DFT results

When LaNiO6I (P312) is calculated with GGA-PBEsol, the shear modulus (VRH average) is 49.74 GPa, the VRH-averaged elastic modulus E is 132.8 GPa, the elastic constant C11 is 218.5 GPa, the elastic constant C12 is 118.8 GPa, the elastic constant C13 is 93.25 GPa and the elastic constant C33 is 174.3 GPa. When monoclinic TaNb2Ni2Al7 (Cm) is calculated with PET-OMat-S (machine-learned potential) (remark: without LO-TO splitting), the highest-frequency Γ mode without LO–TO splitting is 391 1/cm. When monoclinic RuZrN2 (C2/m) is calculated with r²SCAN, the atomic volume is 10.7 Å^3/atom. When orthorhombic PtPdGe2 (Pmn2_1) is calculated with r²SCAN, the density of states N(E) averaged over approximately EF ± 0.2 eV is 0.247 states/eV per atom. We ran r²SCAN on cubic CrIr7 (Fm-3m) (+3% biaxial strain in the (111) plane, other dimensions held) and found that its calculated E_gap is 0.00 eV. We ran DSH on rhombohedral LiFeSn2O6 (R3) (spins up-up-down) and found that its total magnetic moment per atom is 0.17 μB per atom. When HfMo3V2N6 (P3m1) is calculated with r²SCAN, the mass density is 9.177 g/cm³, the mean NN distance is 2.128 angstrom, the cell parameter a is 2.857 angstrom, the cell length c is 16.70 angstrom and the ⟨d⟩ from the V site to its 6 NNs is 2.076 angstrom. When tetragonal NbCoAl5 (P4/mmm) is calculated with r²SCAN, the density of states N(E) averaged over approximately EF ± 0.2 eV is 0.445 states/eV per atom. When tetragonal WO3 (P-42_1m) (-0.8% uniaxial strain along [001]) is calculated with r²SCAN, the energy relative to the unstrained structure is 0.395 meV atom⁻¹ and the applied uniaxial stress (σ > 0 for tension) is -0.928 GPa. We ran GGA-PBEsol on tetragonal LaSb2O4Cl (P4/mmm) and found that its lowest q = 0 optical phonon frequency ν_opt (minus sign if imaginary) is 60.44 1/cm, its average ε∞ is 6.529 and its isotropically averaged refractive index n(λ → ∞) is 2.555. We ran DD-RSH-CAM on orthorhombic GeSe (-0.75% uniaxial strain along [010]) and found that its calculated E_gap is 1.25 eV. Experimentally, unstrained GeSe (Pnma) has a band gap of 1.08 eV (powder, optical reflectance). We ran MACE-MPA-0 (machine-learned potential) on triclinic Co2PdSe4 (P-1) (P-1 order) and found that its shear modulus (VRH average) is 25.47 GPa, its VRH-averaged elastic modulus E is 68.19 GPa, its maximum zone-centre vibrational frequency of the computational cell is 219.0 1/cm, its total energy with respect to the C2/m-ordered phase is 11.77 meV atom⁻¹, its νH is 0.339 and its longitudinal acoustic velocity (polycrystalline average) is 3.832 km/s. We ran GGA-PBEsol on rhombohedral InAlS3 (R3c) (+1% biaxial strain in the (0001) plane) and found that its low-frequency dielectric constant is 18.7. When orthorhombic Ru2Ni (Cmcm) is calculated with BLYP, the density of states N(E) averaged over approximately EF ± 0.2 eV is 1.111 states/eV per atom. When hexagonal RbZrBr3 (P6_3/mmc) (on the lattice of RbTiBr3) is calculated with DFT-LDA, the density of states N(E) averaged over approximately EF ± 0.2 eV is 0.508 states/eV per atom. We ran DFT-LDA on tetragonal Ca7Sb3O2 (I4/mmm) (on the lattice of Ca7Bi3O2) and found that its density of states N(E) averaged over approximately EF ± 0.4 eV is 0.422 states/eV per atom.